Calculated properties

compound  space group  case  measured  theory  result
YbPtGe  Pnma  (001) surface, 14.9 Å film  -  DFT-r2SCAN  work function 2.9 eV
AlCu2Ca  -  (11-20)-oriented slab, about 10 Å thick, with Si for the outermost Al  -  SCAN+rVV10  work function 3.7 eV
barium indate  C2/m, monoclinic  -  -  DFT-r2SCAN  mean electron effective mass 0.32 m_e
Ga5VTi4  P4/mmm, tetragonal  -  -  DFT-PBEsol  formation energy -0.5 eV/atom
YFeF6  C2/m  sheet, 1 layer  -  DFT-r2SCAN  ionization energy 8.8 eV
GaCsS3  P21/c, monoclinic  neutral V_S (site 2 of 3), 40-atom cell  undoped GaCsS3 (P21/c): band gap 2.78 eV (powder, optical absorption edge)  DFT-r2SCAN  calculated widest gap near the Fermi level 2.926 eV; calculated gap between filled and empty levels 2.926 eV
Pd6YSb4  P-6m2, hexagonal  Bi_Sb (6-fold site), 1 in 12  -  DFT-r2SCAN  substitution energy 0.6 eV
Ba2Pd6SiP  R-3m  neutral Ba interstitial, 30-atom cell  -  DFT-r2SCAN  density of states within about 0.4 eV of the Fermi level 0.372 states/eV per atom